DFT-PBEsol run on ScCu2InO4 (C2/m) (remark: doubtful) finished: hole mass (harmonic mean over directions) = 3.615 m_e
PW91 run on CoRh (P-3m1) (remark: doubtful: it includes the strain energy of another functional's geometry) finished: formation energy = 0.05 eV/atom
DFT (LDA) run on BiBr (C2/m) finished: hole mass (harmonic mean over directions) = 0.350 m_e
DFT-PBE run on Ga2In2PAs3 (R3m) finished: formation energy = -0.28 eV/atom
PET-OMAD-S (machine-learned potential) run on GaBP2 (R3m) finished: elastic constant C44 = 58.93 GPa
DFT-PBEsol run on HfNb7N8 (Cmmm) finished: volume = 10.6 Å³/atom
MS2 run on GeBi2Te4, sheet, +1.5% biaxial strain in its plane (remark: doubtful) finished: ionization potential = 4.83 eV
DFT (r2SCAN) run on SnGe (Pmm2) (remark: doubtful) finished: density of states within about 0.2 eV of the Fermi level = 0.059 states/eV per atom
DFT-PBEsol run on Sc4YN5 (R-3m), -4.5% equibiaxial strain in (0001) finished: energy relative to the unstrained cell = 75.27 meV/atom, mean in-plane stress, positive in tension = -23.99 GPa
DFT-PBE run on rutile SnO2 (P42/mnm), -1% biaxial strain in the (001) plane finished: theoretical smallest direct gap = 0.713 eV [observed: SnO2 (P42/mnm): band gap 3.6 eV (n-type)]
DFT (LDA) run on Y2GeSiO7 (Cm) (remark: doubtful: it includes the strain energy of another functional's geometry) finished: formation energy = -3.29 eV/atom
DFT-PBE run on MnCo2Fe3 (P4/mmm), -3% equibiaxial strain in (001) finished: density of states within about 0.2 eV of the Fermi level = 0.965 states/eV per atom, spin polarisation near the Fermi level = -5.71 %, largest spin moment on one atom = 2.706 μB, mean in-plane stress, positive in tension = -6.093 GPa
MACE-MPA-0 (machine-learned potential) run on GaInS2, freestanding sheet, in-plane strain: +0.5%, biaxial finished: lowest optical phonon at the zone centre (negative if imaginary) = 58.67 cm⁻¹
PET-OMat-S (machine-learned potential) run on Co4V4N (Imm2), uniaxial strain ∥ [010]: -1% finished: energy relative to the unstrained cell = 0.471 meV/atom, uniaxial stress, positive in tension = -1.428 GPa
DFT (r2SCAN) run on MnCr3S4 (P2/m) (remark: not the ground state; doubtful: it includes the strain energy of another functional's geometry) finished: formation energy = -0.70 eV/atom
DFT-PBE run on WTa (R-3m) finished: density = 17.22 g/cm³, mean distance to the nearest neighbour = 2.793 Å, lattice constant a = 3.066 Å, lattice constant c = 12.96 Å, shortest distance from W to another atom = 2.793 Å
DFT-PBEsol run on face-centered cubic Cd finished: volume = 20.9 Å³/atom [observed: Cd (P63/mmc): volume 21.59 Å³/atom (diffraction)]
SevenNet-0 (machine-learned potential) run on SnGe2O3 (I4/mmm) (remark: without LO-TO splitting) finished: highest zone-center phonon = 584 cm-1
DFT-PBEsol run on Al5Mo (P6_322), uniaxial strain ∥ [0001]: +2% finished: volume = 15.3 Å³/atom [observed: unstrained Al5Mo (P6322): volume 15.43 Å³/atom (diffraction)]
WC run on HfBaO2F2 (R3m) finished: volume = 14.3 Å³/atom
MACE-MPA-0 (machine-learned potential) run on nickeline (NiAs) (P63/mmc), -3% biaxial strain in the (0001) plane, other dimensions held finished: lowest optical phonon at the zone centre (negative if imaginary) = 120.4 cm⁻¹
DFT-PBE run on HgNi (P4/mmm), in the PdHg lattice finished: density of states within about 0.2 eV of the Fermi level = 0.573 states/eV per atom, mean Fermi velocity = 4.942 10⁵ m/s, largest spin moment on one atom = 0.000 μB
GFN1-xTB (tight binding) run on SnSiGe2 (P-4m2) (remark: without LO-TO splitting) finished: highest zone-center phonon = 334 cm-1
DFT-PBE run on HfSiC2 (P3m1), -3% equibiaxial strain in (0001) finished: strain normal to the (0001) plane = 1.480 %
SevenNet-0+D3(BJ) (machine-learned potential) run on LiNaS2 (P3m1) finished: formation energy = -1.01 eV/atom
DFT-PBEsol run on InScY2N4 (Cm), -1% equibiaxial strain in (001) finished: energy relative to the unstrained cell = 2.948 meV/atom, mean in-plane stress, positive in tension = -3.682 GPa
B3LYP run on chalcopyrite InCuSe2 finished: theoretical band gap = 0.86 eV [observed: band gap 1.02 eV (chalcopyrite, 300 K)]
HSE06@PBE run on Al2SeS (P-6m2), +2.25% (0001) biaxial strain, out-of-plane dimension fixed finished: theoretical smallest direct gap = 2.788 eV
SevenNet-0 (machine-learned potential) run on NbTiSr2O6 (P4/mmm) finished: lowest optical phonon at the zone centre (negative if imaginary) = 77.73 cm⁻¹
PBE+D3(BJ) run on In2GeSiO7 (Cm), uniaxial strain ∥ [100]: -1.5% (remark: doubtful) finished: hole mass (harmonic mean over directions) = 2.125 m_e
DFT (r2SCAN) run on Ni2PtTiSi4 (Pm), in the ZrPtNi2Si4 lattice finished: mean distance to the nearest neighbour = 2.364 Å, mean distance from the Ti site to its 16 nearest neighbours = 3.063 Å
DFT (r2SCAN) run on Na3SbO4 (P-43n), +2% equibiaxial strain in (111) finished: electron effective mass = 0.43 m_e